DFT results

| crystal | space group | system | theory | atomic volume [A^3/atom] | experimental value |
|---|---|---|---|---|---|
| tetragonal palladium oxide | - | uniaxial strain ∥ [001]: +3% | LDA | 12 | unstrained PdO (P42/mmc): volume 12.23 Å³/atom (diffraction) |
| Ca2FeO3 | P-3m1 | - | PBEsol | 12 | - |